Simulation summary

With HSE06, we obtain for LiSiAsTe (Pca21) a computed least direct gap of 2.32 eV.

With r²SCAN+U, we obtain for monoclinic CoCsO2 (#15) a net moment of 0.00 μB/atom.

Calculations on hexagonal RhYTe (#186) with r²SCAN+rVV10 yield a net moment of 0.00 μB/atom.

Calculations on RbInSiSe4 (I-4) with HSE06 yield a computed least direct gap of 2.99 eV.

With PBE, we obtain for orthorhombic YO2H (#29) an energy of formation of -2.62 eV/atom.

With r²SCAN+U, we obtain for tetragonal MnK2P2O7 (#113) a density of 2.78 g/cm³ and an energy above competing phases of 8 meV/atom.

With r²SCAN+U, we obtain for MnNbSbO6 (P42nm) a volume of 11.8 Å³/atom.

Calculations on Ag3F8 (P-1) with r²SCAN yield a density of 4.75 g/cm³.

With r²SCAN, we obtain for CaPbF6 (R-3) a density of 4.43 g/cm³ and a cohesive energy of 4.18 eV/atom.

With r²SCAN+rVV10, we obtain for orthorhombic CdNa2S2 (#60) a density of 3.16 g/cm³, an energy above competing phases of 30 meV/atom and a cohesive energy of 3.03 eV/atom.

With PBE, we obtain for tetragonal YB3 (#127) a net moment of 0.00 μB/atom.

Calculations on tetragonal CoNpB4 (#123) with r²SCAN yield an energy of formation of -0.54 eV/atom.

Calculations on SrMn3O4 (P21/m) with r²SCAN+U yield a net moment of 0.00 μB/atom.

With r²SCANh, we obtain for scheelite-type WSrO4 an energy of formation of -2.87 eV/atom. In the lab, WSrO4 (I41/a) shows a formation enthalpy of -1639 kJ/mol, or -2.832 eV/atom (298 K, Barin's thermochemical tables).

With r²SCAN+U, we obtain for triclinic CrAuF6 (#2) a volume of 13.2 Å³/atom.

Calculations on tetragonal Ba2OSe (#129) with HSE06 yield a computed band gap of 3.03 eV.

Calculations on tetragonal TiCrN2 (#123) with PBE yield a computed band gap of 0.00 eV.

Calculations on hexagonal ZnKSb (#194) with HSEsol yield a net moment of 0.00 μB/atom.

Calculations on Na2LiBiO4 (P2/c) with r²SCAN yield an energy of formation of -1.57 eV/atom.

With r²SCAN, we obtain for orthorhombic Ta2TiB4 (#71) a density of 10.65 g/cm³, an energy above competing phases of 15 meV/atom, a cohesive energy of 7.45 eV/atom and a states at Fermi level of 0.18 per eV per atom.

Calculations on Cs2CrSe2 (Ibam) with PBE yield a volume of 37.1 Å³/atom.

Calculations on V2NiGa (Ama2) with r²SCAN yield an energy of formation of -0.22 eV/atom.

With a fit to the RPA's screening (on r²SCAN's bands), we obtain for cubic LiF (#225) an inverse range of the screening of 1.51 Å⁻¹.

With r²SCAN+U+V, we obtain for monoclinic Cr2Cs2Cl5F (#9) (element: Cr) a mean U by linear response in r2SCAN of 5.52 eV and a mean V to the ligands by linear response in r2SCAN of 0.42 eV.

Calculations on trigonal HfRb2F6 (#164) with r²SCAN+rVV10 yield a computed least direct gap of 8.19 eV.

Calculations on orthorhombic Hg3PtSr6 (#71) with r²SCAN yield an energy of formation of -0.55 eV/atom.

Calculations on monoclinic CrB2O4 (#14) with r²SCAN+U yield a volume of 9.8 Å³/atom.

With r²SCAN, we obtain for Ba2MnSiN5 (Cc) a volume of 15.3 Å³/atom.

Calculations on KCrCoP2 (I-4m2) (double counting: fixed, kelvin: 600) with PBEsol+DMFT at 600 K with a fixed double counting yield a magnetic ions' share of the states at the poorer edge of the gap by DMFT, taken as 0 if there is no gap or a wide band sets it of 0.0 %.

Calculations on double perovskite MnNiTb2O6 with r²SCAN+U (remark: 4f moments left out) yield a net moment of 0.50 μB/atom.

Calculations on rhombohedral Co4As3S5 (#146) with r²SCAN yield a volume of 14.2 Å³/atom.

Calculations on rhombohedral Rh3Se8 (#148) with r²SCAN yield a share of Se p in the states at the Fermi level of 42 %.